With SevenNet-0 (machine-learned potential), we obtain for ordered BaZr<sub>0.5</sub>Ti<sub>0.5</sub>O<sub>3</sub> (space group P4/mmm) a volume per atom of 14 A^3/atom.

With DFT-r2SCAN, we obtain for LiCuCl<sub>2</sub> (space group R-3m) a volume per atom of 17 A^3/atom.

With PET-OMat-S (machine-learned potential), we obtain for Hf3ScTi4Si8 (space group Pm) a volume per atom of 16 A^3/atom.

Calculations on CSi7 (space group P-4m2) with DFT-PBEsol yield a volume per atom of 17 A^3/atom.

Calculations on ordered W<sub>0.5</sub>Mo<sub>0.5</sub>Se<sub>2</sub> (space group P-3m1) with PET-OMAD-S+D3(BJ) (machine-learned potential) yield a volume per atom of 19 A^3/atom.

Calculations on Pt<sub>3</sub>PdGe<sub>2</sub>Si<sub>2</sub> (space group Pm) (under uniaxial strain of -0.8% in the [100] direction) with DFT-PBEsol yield a volume per atom of 15 A^3/atom.

Calculations on D023 ZrAl<sub>3</sub> (space group I4/mmm) (biaxial ε<sub>∥</sub> = +3%, (001) plane) with DFT-PBE yield a volume per atom of 18 A^3/atom. In experiments on unstrained ZrAl3 (I4/mmm), the volume is 17.28 Å³/atom (diffraction).

Calculations on 4H-Cu (space group P6<sub>3</sub>/mmc) with vdW-DF2 yield a volume per atom of 13 A^3/atom. Experiment gives Cu (Fm-3m) a volume of 11.79 Å³/atom (293 K, diffraction).

With PET-OMat-S (machine-learned potential), we obtain for Pt<sub>3</sub>NiGe<sub>2</sub>Si<sub>2</sub> (space group Pm) a volume per atom of 15 A^3/atom.

With DFT-PBEsol, we obtain for ordered Ta<sub>0.5</sub>Nb<sub>0.5</sub>C (space group P-6) (biaxial ε<sub>∥</sub> = -3%, (10-10) plane) a volume per atom of 12 A^3/atom.

With DFT-PBEsol, we obtain for CoPd<sub>2</sub>Ni<sub>3</sub> (space group C2) (under uniaxial strain of -1% in the [001] direction) a volume per atom of 12 A^3/atom.

With rev-vdW-DF2, we obtain for Al2B3N4P (space group Cm) (at 6 GPa) a volume per atom of 10 A^3/atom.

Calculations on Lu<sub>2</sub>PtCoC<sub>2</sub> (space group Pmmm) with MACE-MPA-0 (machine-learned potential) yield a volume per atom of 15 A^3/atom.

With DFT-r2SCAN, we obtain for NaCl-type CsBr a volume per atom of 49 A^3/atom.

Calculations on ZrRuSiN (space group R3m) with PET-OMat-S (machine-learned potential) (remark: doubtful: it relaxed to a cell whose proportions differ from the given one's by over 8%) yield a volume per atom of 15 A^3/atom.

With DFT-PBE, we obtain for Sn<sub>2</sub>LaTaO<sub>6</sub> (space group R-3) a volume per atom of 16 A^3/atom.

Calculations on NaAgF<sub>2</sub> (space group P3m1) with DFT-r2SCAN yield a volume per atom of 13 A^3/atom.

With DFT-PBE, we obtain for Ti<sub>5</sub>CN<sub>4</sub> (space group Immm) (under uniaxial strain of -0.8% in the [001] direction) a volume per atom of 10 A^3/atom.

With DFT-PBE, we obtain for GaN (pressurized to 5 GPa) a volume per atom of 11 A^3/atom. In the lab, GaN (P63mc) at ambient pressure shows a volume of 11.52 Å³/atom (diffraction).

Calculations on CdTaSbO<sub>6</sub> (space group F-43m) with SevenNet-0+D3(BJ) (machine-learned potential) yield a volume per atom of 13 A^3/atom.

With CHGNet 0.3.0+D3(BJ) (machine-learned potential), we obtain for ordered Ba<sub>0.5</sub>Sr<sub>0.5</sub>HfO<sub>3</sub> (space group P4/mmm) (under uniaxial strain of +0.8% in the [100] direction) a volume per atom of 14 A^3/atom.

Calculations on Mg<sub>2</sub>ZnO<sub>3</sub> (space group Pmmm) (pressurized to 6 GPa) with rigid-ion Morse (force field) yield a volume per atom of 9 A^3/atom.

Calculations on YTaBr<sub>7</sub>Cl (space group P1) (biaxial ε<sub>∥</sub> = +1.2%, (100) plane) with DFT (LDA) yield a volume per atom of 28 A^3/atom.

Calculations on wurtzite CdS (space group P6<sub>3</sub>mc) (pressurized to 1 GPa) with PET-MAD-S 1.6 (machine-learned potential) yield a volume per atom of 25 A^3/atom. Experimentally, CdS (P63mc) at ambient pressure has a volume of 25.12 Å³/atom (diffraction).

Calculations on Ge2SeTe (space group P4/mmm) with DFT-r2SCAN yield a volume per atom of 24 A^3/atom.

With PBE+D3(BJ), we obtain for 1T-HfSe2 (space group P-3m1) (at 4 GPa) a volume per atom of 22 A^3/atom.

With rev-vdW-DF2, we obtain for ZnSiN<sub>2</sub> (space group P-6m2) a volume per atom of 12 A^3/atom.

Calculations on damiaoite (PtIn<sub>2</sub>) with DFT-PBE yield a volume per atom of 22 A^3/atom. In experiments on it, the volume is 21.48 Å³/atom (diffraction).

With DFT-PBE, we obtain for ScInGa2O6 (space group P-3m1) a volume per atom of 12 A^3/atom.

With DFT (LDA), we obtain for tetragonal ZrO<sub>2</sub> a volume per atom of 11 A^3/atom. Measurements on it find a volume of 11.16 Å³/atom (diffraction).

With DFT-PBE, we obtain for Au<sub>3</sub>In<sub>2</sub>Sn<sub>3</sub> (space group Pm) (biaxial ε<sub>∥</sub> = -2.4%, (010) plane) a volume per atom of 25 A^3/atom.

Calculations on NaSr2AsCl2 (space group P-6m2) with DFT-r2SCAN yield a volume per atom of 30 A^3/atom.